Mn3 O6 W1 (R3, no. 146) by evGW@r²SCAN => theoretical widest gap near the Fermi level 4.053 eV, theoretical gap between filled and empty levels 4.053 eV
Cr1 Ga1 Mg1 S4 (Imma, no. 74), bromine dopant on a sulfur site (next to 1 Cr, 2 Ga and 1 Mg), sublattice concentration 1/16 by HSE06 hybrid DFT (remark: doubtful) => theoretical widest gap near the Fermi level 0.874 eV, net spin moment of the cell 13 μB
Cd1 Cu1 Na1 S2 (P3m1, no. 156) by r²SCAN+SOC => theoretical widest gap near the Fermi level 0.389 eV, theoretical gap between filled and empty levels 0.389 eV
orthorhombic magnesium germanium nitride, cadmium dopant on a magnesium site, 25% Cd-doped by DD-r²SCANH => theoretical widest gap near the Fermi level 4.155 eV, theoretical gap between filled and empty levels 4.155 eV [lab value: MgGeN2 (Pna21): band gap = 4.28 eV (film, optical transmittance)]
γ-indium monoselenide by PBEsol+SOC => theoretical widest gap near the Fermi level 0.270 eV, theoretical gap between filled and empty levels 0.270 eV [lab value: band gap = 1.25 eV (γ, single crystal, 298 K, PL peak energy, exfoliated multilayer flake about 20 nm thick, photoluminescence)]
zinc blende gallium nitride by HSE06 hybrid DFT => theoretical widest gap near the Fermi level 3.008 eV, theoretical gap between filled and empty levels 3.008 eV [lab value: band gap = 3.23 eV (zincblende, 298 K)]
As2 Ge1 Te4 (R-3m, no. 166) by PBE0 => theoretical widest gap near the Fermi level 0.812 eV, theoretical gap between filled and empty levels 0.812 eV
Hg7 Mn1 S8 (Fmm2, no. 42), closely spaced dopants by HSE06 hybrid DFT => theoretical widest gap near the Fermi level 0.517 eV, theoretical gap between filled and empty levels 0.517 eV, net spin moment of the cell 10 μB, largest spin moment on one atom 4.447 μB
2H-silver aluminate, molybdenum dopant on a silver site, sublattice concentration 1/8 by HSE06 hybrid DFT => theoretical widest gap near the Fermi level 0.658 eV, theoretical gap between filled and empty levels 0.658 eV, net spin moment of the cell 5 μB [lab value: undoped AgAlO2 (Pna21): band gap = 2.83 eV]
BaUSi2O8 (Cmcm), neutral H interstitial, 24-atom cell by HSE06 hybrid DFT => theoretical widest gap near the Fermi level 3.600 eV, theoretical gap between filled and empty levels 3.600 eV, net spin moment of the cell 1 μB
kieserite-type H2NiSeO5, neutral oxygen monovacancy (next to 2 H), supercell size: 36 atoms by RS-DDH => theoretical widest gap near the Fermi level 5.326 eV, theoretical gap between filled and empty levels 5.326 eV, net spin moment of the cell 8 μB, largest spin moment on one atom 1.750 μB
Cs2TeO3 (cesium tellurite) (P3, no. 143), bismuth dopant on a tellurium site, sublattice concentration 1/6 by DFT (PBEsol) => theoretical widest gap near the Fermi level 2.973 eV, theoretical gap between filled and empty levels 0.458 eV
Al4 As1 Ga3 P6 (R3m, no. 160), neutral copper interstitial, supercell size: 56 atoms by HSE06 hybrid DFT => theoretical widest gap near the Fermi level 1.426 eV, theoretical gap between filled and empty levels 0.000 eV
In3AlO6 (P-6m2), Se substituting for O (next to 4 In), 1 in 18 by HSE06 hybrid DFT => theoretical widest gap near the Fermi level 1.866 eV, theoretical gap between filled and empty levels 1.866 eV
Bi2 O4 Sr1 (C2/m, no. 12), sulfur dopant on an oxygen site (site 2 of 4), sublattice concentration 1/16 by HSE06 hybrid DFT => theoretical widest gap near the Fermi level 3.582 eV, theoretical gap between filled and empty levels 3.582 eV
HfS3 (hafnium trisulfide) (P2_1/m, no. 11) by DFT (PBEsol) => theoretical widest gap near the Fermi level 1.163 eV, theoretical gap between filled and empty levels 1.163 eV [lab value: band gap = 2.45 eV (monoclinic P2_1/m, single crystal, UV-VIS absorption)]